Computed values

According to GAM, NiSi2 (Fm-3m) has a density of states within about 0.2 eV of the Fermi level of 0.298 states/eV per atom, a mean Fermi velocity of 6.659 10⁵ m/s, a Drude plasma energy (mean over directions) of 5.568 eV and a resistivity times mean free path, ρλ (mean over directions) of 12.43 10⁻¹⁶ Ω m². In the lab, it shows a plasma energy of 4.6 eV (Drude fit to optical constants).

At the DFT (LDA) level, monoclinic TaNbCSe2 (#12) shows a density of states within about 0.2 eV of the Fermi level of 0.191 states/eV per atom.

According to optB86b-vdW, tetragonal CoFeSb (#129) has a density of states within about 0.2 eV of the Fermi level of 1.139 states/eV per atom, a spin polarisation near the Fermi level of -56.49 % and a largest spin moment on one atom of 2.478 μB.

At the DFT-PBEsol level, ZrTiPd (I4mm) shows a density of states within about 0.2 eV of the Fermi level of 0.797 states/eV per atom, a mean Fermi velocity of 3.285 10⁵ m/s, a shear modulus (Hill average) of 44.84 GPa, a Young's modulus (Hill average) of 121.8 GPa, an elastic constant C11 of 209.5 GPa and an elastic constant C12 of 95.23 GPa.

At the MS0 level, ZrCu2Ga (P63/mmc) (on the lattice of ZrCu2Sn) shows a density of states within about 0.2 eV of the Fermi level of 0.489 states/eV per atom.

According to TM, orthorhombic LaZnAl (#44) (ε_biax = +2% in the (001) plane) has a density of states within about 0.2 eV of the Fermi level of 0.482 states/eV per atom.

At the LAK level, cubic K2RuBr6 (#225) shows a density of states within about 0.2 eV of the Fermi level of 0.635 states/eV per atom, a spin polarisation near the Fermi level of -100 % and a largest spin moment on one atom of 1.488 μB.

According to DFT-r2SCAN, white tin (Sn) (ε_biax = +1.6% in the (100) plane) has a density of states within about 0.2 eV of the Fermi level of 0.450 states/eV per atom, a mean Fermi velocity of 12.97 10⁵ m/s, an energy relative to the unstrained cell of 3.245 meV/atom and a mean in-plane stress, positive in tension of 1.032 GPa.